1. rhombohedral NiLaO₃: HSEsol maximum local spin moment 1.187 μ_B
2. rutile TiO₂ (space group P4₂/mnm, #136): PBEsol (remark: without LO-TO splitting) highest phonon wavenumber at q = 0 (without LO–TO splitting) 795 cm^-1 [observed: highest zone-centre phonon = 826 cm⁻¹ (rutile, Raman)]
3. tetragonal SnHfSr₂O₆ (space group P4/m, #83): PBEsol hole eff. mass (directional harmonic avg.) 1.108 m_0
4. monoclinic Sr₄IBr₇ (space group Cm, #8): AM05 me* 0.33 m_0
5. Al4PAs2Sb (space group Pmm2), +3% biaxial strain in the (001) plane: r²SCAN (remark: doubtful) hole eff. mass (directional harmonic avg.) 0.409 m_0
6. MnTiO3 (space group R3c), at 2.5 GPa: PBE maximum local spin moment 4.682 μ_B [observed: MnTiO3 (R3c) at ambient pressure: ordered moment = 3.9 μB (for Mn, 2 K, neutron diffraction)]
7. trigonal ZnCdSeTe (space group P3m1, #156), uniaxially strained by +0.8% along [112̄0]: PBEsol E_strain 0.172 meV atom⁻¹, uniaxial tensile stress (negative in compression) 0.326 GPa
8. trigonal AlMn₇Sc₄ (space group P3̄m1, #164): PET-OMAD-S (machine-learned potential) volume 13.8 Å³ per atom
9. MnZnS2 (space group P-3m1): optB88-vdW (remark: not the ground state) net magnetization 1.23 μB/atom
10. trigonal HgZn₅S₆ (space group P3m1, #156): LDA bulk modulus 81 GPa
11. Lu2Sc2InGa2N7 (space group Imm2): r²SCAN ρ 8.082 g/cc, mean nearest-neighbor separation 2.200 Å, unit-cell parameter a 3.186 Å, cell parameter along the b axis 4.615 Å, lattice constant c 22.14 Å, average distance from the Lu site to its 6 nearest neighbors 2.312 Å
12. VOCl, two-dimensional (2D) nanosheet, +1% in-plane biaxial strain: r²SCAN net magnetization 0.67 μB/atom